Simulation summary

1. TaMnNi$_{14}$ intermetallic (P4/mmm, tetragonal), neutral interstitial nitrogen (N$_\text{i}$), 32-atom cell: r²SCAN density of states within about 0.4 eV of the Fermi energy 0.965 states/eV per atom, degree of spin polarisation around E$_{F}$ -54.80 %, net spin magnetization integrated over the cell 19.78 Bohr magnetons, largest atomic spin magnetic moment 3.616 Bohr magnetons
2. Nb$_{4}$SiC$_{2}$ (Cmcm, orthorhombic), antimony substitutional on silicon (Sb$_\text{Si}$), 1 in 6: HSE06 density of states within about 0.4 eV of the Fermi energy 0.332 states/eV per atom
3. Sb$_{2}$AsS$_{2}$ (C2/m, monoclinic): PBEsol+D3(BJ) density of states within about 0.4 eV of the Fermi energy 0.047 states/eV per atom
4. La$_{2}$PdCu$_{3}$Sn$_{4}$ intermetallic (C222, orthorhombic), germanium substitutional on tin (Ge$_\text{Sn}$) (site 2 of 3), 1 in 12: HSE06 density of states within about 0.4 eV of the Fermi energy 0.354 states/eV per atom
5. A15 Nb$_{3}$Sn (Pm$\bar{3}$n, cubic), chromium substitutional on niobium (Cr$_\text{Nb}$), 1 in 24: MS-B86bl density of states within about 0.4 eV of the Fermi energy 1.044 states/eV per atom, degree of spin polarisation around E$_{F}$ -8.26 %, net spin magnetization integrated over the cell 3.441 Bohr magnetons, largest atomic spin magnetic moment 2.415 Bohr magnetons
6. SrScAs (P4/nmm), neutral Sc vacancy, 48-atom cell: PBEsol density of states within about 0.4 eV of the Fermi energy 0.926 states/eV per atom
7. tin germanide (Sn$_{5}$Ge$_{7}$) (P3, trigonal), arsenic substitutional on germanium (As$_\text{Ge}$) (next to 1 Ge and 3 Sn), 1 in 21: PBEsol density of states within about 0.4 eV of the Fermi energy 0.204 states/eV per atom
8. platinum aluminum silicide (PtAl$_{4}$Si) (P4/mmm, tetragonal), copper substitutional on silicon (Cu$_\text{Si}$), 1 in 4: LAK density of states within about 0.4 eV of the Fermi energy 0.234 states/eV per atom
9. U3As4 (I-43d): r²SCAN density of states within about 0.4 eV of the Fermi energy 0.986 states/eV per atom, degree of spin polarisation around E$_{F}$ 83.72 %, largest atomic spin magnetic moment 2.026 Bohr magnetons; vs observed: ordered moment = 1.82 μB (for U, by neutron diffraction)
10. Ni$_{3}$Au$_{2}$In$_{2}$ intermetallic (R$\bar{3}$m, rhombohedral): r²SCAN density of states within about 0.4 eV of the Fermi energy 0.566 states/eV per atom
11. vanadium nickel silicide (VNi$_{2}$Si$_{3}$) (P$\bar{4}$m2, tetragonal), molybdenum substitutional on vanadium (Mo$_\text{V}$), 1 in 4: r²SCAN density of states within about 0.4 eV of the Fermi energy 0.588 states/eV per atom
12. Ta$_{2}$Ti$_{6}$Si$_{5}$Ge$_{3}$ (Pm, monoclinic), niobium substitutional on tantalum (Nb$_\text{Ta}$) (next to 3 Ge, 5 Si, 2 Ta and 2 Ti), 1 in 4: HSE06 density of states within about 0.4 eV of the Fermi energy 0.408 states/eV per atom
13. strontium nickel germanide (SrNiGe$_{2}$) (R$\bar{3}$m, rhombohedral), neutral germanium monovacancy (V$_\text{Ge}$), 32-atom cell: HSE06 density of states within about 0.4 eV of the Fermi energy 0.270 states/eV per atom
14. zirconium telluride (Zr$_{5}$Te$_{4}$) (I4/m, tetragonal), cobalt substitutional on zirconium (Co$_\text{Zr}$) (12-fold site), 1 in 15: r2SCAN+rVV10 density of states within about 0.4 eV of the Fermi energy 0.532 states/eV per atom, degree of spin polarisation around E$_{F}$ -0.56 %, net spin magnetization integrated over the cell 2.062 Bohr magnetons, largest atomic spin magnetic moment 2.002 Bohr magnetons
15. TiRh3In2 (P4/mmm), Nb substituting for Ti, 1 in 4: PBEsol density of states within about 0.4 eV of the Fermi energy 0.652 states/eV per atom
16. Si8CGe7 (Pm): r2SCAN+SOC density of states within about 0.4 eV of the Fermi energy 0.058 states/eV per atom